chalcopyrite lithium indium telluride by PBEsol => density 4.826 g/cm3, mean NN distance 2.746 Å, unit-cell edge length a 6.419 Å, unit cell dimension c 12.59 Å, average distance from the In site to its 4 nearest neighbors 2.796 Å [measured: density 4.87 g/cm³ (tetragonal), a = 6.398, c = 12.46 Å]
C2Cl3N [P21/c], 1.5 GPa by r2SCAN+D3(BJ) => density 2.149 g/cm3, mean NN distance 1.513 Å, d_avg (Cl site to first-shell neighbours) 1.773 Å